DFT results

- PtPdSi in P-62m, #189, under biaxial strain of -1.5% in the (0001) plane, other dimensions fixed: GGA-PBE density of states within about 0.2 eV of the Fermi energy 0.185 states/eV per atom, elastic strain energy 9.864 meV per atom, direction-averaged in-plane stress σ_ip (positive for tension) -7.494 GPa
- Ge2Al2Te5 in P-3m1, #164, (0001) in-plane biaxial strain of -2.4%: PW91 (remark: doubtful) density of states within about 0.2 eV of the Fermi energy 0.161 states/eV per atom
- HfMoN2 in P-3m1, #164, +0.75% strain applied along the [1-100] axis: GGA-PBEsol density of states within about 0.2 eV of the Fermi energy 0.279 states/eV per atom
- Y2Al2GeSi in Amm2, #38, under an applied pressure of 8 GPa: GGA-PBEsol density of states within about 0.2 eV of the Fermi energy 0.270 states/eV per atom
- Nb2CoCuSn2 in P3m1, #156, +1.5% strain applied along the [1-100] axis: GGA-PBE density of states within about 0.2 eV of the Fermi energy 0.852 states/eV per atom, elastic strain energy 1.446 meV per atom, axial stress under uniaxial loading (tensile positive) 1.498 GPa
- C11b tungsten silicide: WC (remark: doubtful) density of states within about 0.2 eV of the Fermi energy 0.085 states/eV per atom
- Hf2S2SeTe in P3m1, #156: rev-vdW-DF2 density of states within about 0.2 eV of the Fermi energy 0.358 states/eV per atom
- InGaAsSb in R3m, #160: PBE+D3(BJ) density of states within about 0.2 eV of the Fermi energy 0.092 states/eV per atom
- Ta (elemental tantalum) in Im-3m, #229, under an applied pressure of 20 GPa: AM05 density of states within about 0.2 eV of the Fermi energy 1.187 states/eV per atom, mean magnitude of the group velocity on the Fermi surface 6.794 10⁵ m/s, isotropically averaged Drude plasma energy 9.960 eV, orientationally averaged ρλ figure of merit 3.812 10⁻¹⁶ Ω m²; vs observed: Ta (Im-3m) at ambient pressure: plasma energy 7.2 eV (295 K, Drude fit)
- HfTiSi4 in F222, #22, +2% strain along [001], no Poisson relaxation: GGA-PBE density of states within about 0.2 eV of the Fermi energy 0.359 states/eV per atom, elastic strain energy 6.934 meV per atom, axial stress under uniaxial loading (tensile positive) 7.099 GPa
- OsIrS4 in P2/m, on the lattice of OsIrSe4: r²SCAN density of states within about 0.2 eV of the Fermi energy 0.923 states/eV per atom
- HfReS2Se2, atomically thin sheet, cell parameters taken from MoReS2Se2: LDA density of states within about 0.2 eV of the Fermi energy 0.507 states/eV per atom